First-principles data

We ran HSE06 hybrid DFT on RuNi2Cu(11-20) (space group #187) (6.4 Å film) and found that its calculated electronic band gap is 0.00 eV. We ran r2SCAN meta-GGA on Y5CuGa4(101) (space group #123) (3.4 Å film) and found that its calculated electronic band gap is 0.00 eV. When orthorhombic AgInSe2(010) (4.3 Å film) is calculated with HSEsol, the calculated electronic band gap is 2.50 eV. Measurements on bulk AgInSe2 (chalcopyrite, I-42d) find a band gap of 1.23 eV. We ran r2SCAN meta-GGA on a (001) thin film of CsLiPbSe2 (about 10 Å thick (on the ordered crystal's own axes), with Rb for the outermost Cs) and found that its calculated electronic band gap is 1.79 eV. When ordered NbSnTe2.5S0.5Se (space group #8) is calculated with DFT-LDA, the calculated electronic band gap is 0.00 eV. We ran HISS on Sn4PtS8Se2 (space group #8) and found that its calculated electronic band gap is 2.21 eV. When CsAgCl2(100) (space group #129) (7.4 Å film) is calculated with MGGAC, the calculated electronic band gap is 3.30 eV. When bulk CsAgCl2 (Cmcm) is measured, the optical gap is 4.17 eV (powder, UV-vis spectrum). When Ti3Ni3GeSi2(10-10) (space group #189) (5.3 Å film) is calculated with HSE06 hybrid DFT, the calculated electronic band gap is 0.00 eV. When AuSbTe(110) (space group #15) (8.4 Å film) is calculated with HSE12, the calculated electronic band gap is 1.13 eV. We ran r2SCAN+D3(BJ) on InSb3S2Te4 (space group #6) and found that its calculated electronic band gap is 0.43 eV. We ran HSE03 on Pd6CuAl2(001) (space group #69) (18.2 Å film) and found that its calculated electronic band gap is 0.00 eV. When WAs(110) (space group #109) (7.1 Å film) is calculated with DFT (PBEsol), the calculated electronic band gap is 0.00 eV. We ran optB88-vdW on ordered W0.4Mo0.6S1.2Se0.8 (space group #8) and found that its calculated electronic band gap is 0.94 eV. We ran HSE06@PBE on ordered BiSbSTe0.5Se1.5 (space group #8) and found that its calculated electronic band gap is 0.80 eV. We ran HSE06 hybrid DFT on ordered In0.2Al0.8As0.4Sb0.6(010) (space group #8) (6.4 Å film) and found that its calculated electronic band gap is 0.70 eV. When CaSnHgO2Cl2 (space group #8) is calculated with HSE12s, the calculated electronic band gap is 3.28 eV. When CaAu3Zn3(0001) (space group #176) (6.3 Å film) is calculated with HSE06 hybrid DFT, the calculated electronic band gap is 0.00 eV. When the (100) surface of La2AgCu (space group Pmn21) (4.7 Å film) is calculated with HISS+SOC, the calculated electronic band gap is 0.00 eV. When Li2Sc2Ti3RuO12 (space group #1) is calculated with HSE06 hybrid DFT, the calculated electronic band gap is 1.73 eV. We ran HSE06+D3 on Te2As2Se (space group #166) and found that its calculated electronic band gap is 0.78 eV. When Te2As2Se (amorphous) is measured, the optical gap is 0.89 eV (optical absorption edge). We ran rVV10 on Hf4Ni4Bi3Sb (space group #42) and found that its calculated electronic band gap is 0.00 eV. When Y3NiZn2Al3(10-10) (space group #189) (18.0 Å film) is calculated with HISS, the calculated electronic band gap is 0.00 eV. When Cd4Zn2S3Te3 (space group #8) is calculated with HSE06 hybrid DFT, the calculated electronic band gap is 1.01 eV. When Mg2NiSO3 (space group Amm2) is calculated with HSE06 hybrid DFT, the calculated electronic band gap is 1.41 eV. When NbTaW7 (space group #42) is calculated with SCAN+rVV10, the calculated electronic band gap is 0.00 eV. When Y5Bi4Sb (space group #71) is calculated with r2SCAN meta-GGA, the calculated electronic band gap is 0.00 eV. We ran r2SCAN+rVV10 on the (001) surface of TaNi4P2 (space group P42/mnm) (7.0 Å film) and found that its calculated electronic band gap is 0.00 eV. We ran HSE06 hybrid DFT on Cu2HfS3 (space group #11) and found that its calculated electronic band gap is 1.51 eV. When MgMnF4 (space group #15) is calculated with HSE06 hybrid DFT, the calculated electronic band gap is 5.26 eV. When AuGa (space group #194) is calculated with HSEsol, the calculated electronic band gap is 0.00 eV. In the lab, AuGa (B31) shows a band gap of 0 eV (a metal, no gap). We ran HSE06 hybrid DFT on ordered Hf0.25Ti2.75N4 (space group #6) and found that its calculated electronic band gap is 1.06 eV. When RbSbO2 (space group #15) is calculated with DFT (PBEsol), the calculated electronic band gap is 2.15 eV.